DFT results

* As2 K2 Pt1 [Cmcm]: r²SCAN lattice parameter a 6.437 Å, lattice parameter b 14.29 Å, lattice constant c 6.127 Å, ρ 4.988 g/cm^3, average nearest-neighbor distance 2.804 Å, minimum distance between any two atoms 2.424 Å; vs experiment: a = 6.465 Å (on the paper's own axes)